Calculated properties

## wurtzite zinc telluride, under biaxial strain of -2.4% in the (10$\bar{1}$0) plane, other dimensions fixed
DFT-HSE06 results
computed band gap: 2.33 eV
experiment: ZnTe (P63mc): band gap = 2.3 eV (nanostructure, micro-photoluminescence of single nanowires at room temperature)

## Cd3HgZn4Se8 (R3m)
DFT-HSE06 results
computed smallest direct gap: 1.158 eV